First-principles data

Formula & Symmetry & Case & Functional & Remark & Calculated bandgap [eV] & measured \\
\hline
rhombohedral NaGaH & R$\bar{3}$m & - & OFR2 & - & 0.00 & - \\
tetragonal BaSrLa$_4$Zn$_2$O$_{10}$ & I422 & - & HSE06 & - & 4.74 & - \\
trigonal Cd$_4$Zn$_2$Se$_5$Te & P3m1 & at 0.5 GPa & HSE06 & - & 0.78 & - \\
rhombohedral Ti$_2$Hf$_5$C$_7$ & R3m & - & HSE06 & - & 1.31 & - \\
rhombohedral GaBAs$_2$ & R3m & at 7.5 GPa & PBEsol & - & 0.00 & - \\
rhombohedral Li$_2$CaMgBr$_6$ & R3 & - & r2SCAN+D3(BJ) & - & 5.24 & - \\
trigonal Li$_2$SrCaAs$_2$ & P$\bar{3}$m1 & - & LDA & - & 0.97 & - \\
tetragonal Zr$_4$LiZn$_3$ & P4/mmm & - & HSE06 & - & 0.00 & - \\
cubic TiVMoIr & F$\bar{4}$3m & - & r²SCAN & - & 0.00 & - \\
In2Ga2Al3As7 & R3m & - & HSE06 & - & 1.10 & - \\
cubic Ba$_3$La & Pm$\bar{3}$m & - & HSE06 & - & 0.00 & - \\
trigonal HfTi$_2$SiC$_4$ & P3m1 & +1.6% biaxial strain in the (0001) plane & HSE06 & - & 1.54 & - \\
cubic Ba$_2$NiSbO$_6$ & Fm$\bar{3}$m & - & HSE12 & - & 0.00 & - \\
tetragonal Sr$_3$Al$_2$Se$_6$ & I4/mmm & - & PBEsol & - & 0.00 & - \\
tetragonal ZnAlBO$_4$ & I$\bar{4}$ & - & HSE06 & - & 6.05 & - \\
AlInW2O8 & P-3m1 & - & PBEsol & - & 3.88 & - \\
LiZn2AlSe4 & I-42m & - & HISS & - & 3.58 & - \\
rhombohedral Ni$_3$S$_2$ (nickel subsulphide) & R32 & - & r2SCAN-L & - & 0.00 & band gap 0 eV (a metal, no gap) \\
Na2CdSbH & P4/mmm & - & HSE06 & - & 0.00 & - \\
rhombohedral Ag$_2$InBiCl$_6$ & R3 & - & HSE06 & - & 3.71 & - \\
triclinic InBiTa$_2$O$_8$ & P$\bar{1}$ & - & DD-PBE0 & - & 4.67 & - \\
hexagonal AuCu & P$\bar{6}$m2 & - & HSE06 & - & 0.00 & - \\
Co2SnGe2 & P-3m1 & - & HSE06 & - & 0.00 & - \\
orthorhombic VCrB$_2$ & Amm2 & at 10 GPa & r2SCAN+rVV10 & - & 0.00 & - \\
Ti2Ni2GeSi & R3m & on the lattice of Ti2Pt2GeSi & HSE06 & - & 0.73 & - \\
KGaSnS4 & I-4 & +1.5% biaxial strain in the (001) plane, other dimensions held & LDA & - & 2.33 & unstrained KGaSnS4 (cubic, Pa-3): band gap 2.1 eV \\
trigonal Nb$_2$TiSiC$_4$ & P3m1 & +2.4% uniaxial strain along [11-20] & MS1 & - & 0.00 & - \\
monoclinic K$_3$Sc$_3$TeSe$_5$ & Cm & - & PBEsol & - & 1.12 & - \\
BaAgBiS3 & P21/m & - & LDA & - & 0.95 & - \\
orthorhombic Fr$_2$Se$_2$S & Cmc2$_1$ & - & rMS-RPBEl & doubtful: it relaxed to a cell whose proportions differ from the given one's by over 8% & 1.56 & - \\
tetragonal Cu$_2$ZnZrSe$_4$ & I$\bar{4}$2m & - & HSE06 & - & 1.81 & - \\
orthorhombic Ir$_2$RhAl$_3$ & Cmmm & -2% biaxial strain in the (001) plane & TPSS & - & 0.00 & - \\